First-principles data

Ti3V2Ge3 (P63/mcm) by PBE -> volume 15.2 Å³ per atom
SnReS$_{4}$ (P2/m, monoclinic) by rev-vdW-DF2 -> volume 20.1 Å³ per atom
PdZnPb$_{2}$O$_{6}$ (R3, rhombohedral) by PBEsol -> volume 12.6 Å³ per atom
lonsdaleite (carbon) (P6$_{3}$/mmc, hexagonal), (0001) biaxial strain, ε = +0.8% by LCBOP (force field) -> volume 5.8 Å³ per atom [measured: unstrained C (P63/mmc): volume 5.56 Å³/atom (diffraction)]
MgSnAs2 (R3m), +1.5% uniaxial strain along [0001] by MACE-MPA-0 (machine-learned potential) -> E(ε) − E(0) 0.893 meV atom⁻¹, uniaxial stress (tension positive) 0.673 GPa
BaCd2CSe (P3m1), -1% biaxial strain in the (0001) plane by PBE -> ε$_{zz}$ (z normal to the (0001) plane) 0.704 %
L12 TiPt3 (Pm-3m), on the lattice of VPt3 by PBEsol -> bulk modulus B 301 GPa
BaCaHf$_{2}$O$_{6}$ (Amm2, orthorhombic) by PBEsol -> mass per unit volume 7.569 g cm⁻³, ⟨d$_{NN}$⟩ 2.143 angstrom, a 4.097 angstrom, b lattice parameter 8.127 angstrom, lattice parameter c 8.307 angstrom, average distance from the Hf site to its 5 nearest neighbors 2.051 angstrom
In$_{2}$AlSb$_{3}$ (P3m1, trigonal), +1% axial strain in the [11$\bar{2}$0] direction by LDA -> volume 31.6 Å³ per atom
ST12 germanium by PBE (remark: doubtful) -> E − E(P63/mmc) 121.9 meV atom⁻¹
Ti$_{5}$W$_{3}$ (Im$\bar{3}$m, cubic) by EAM (force field) -> bulk modulus B 198 GPa
Pb$_{2}$HfSnO$_{6}$ (P4/mmm, tetragonal) by PBEsol (remark: without LO-TO splitting) -> highest optical phonon frequency at Γ 758 1/cm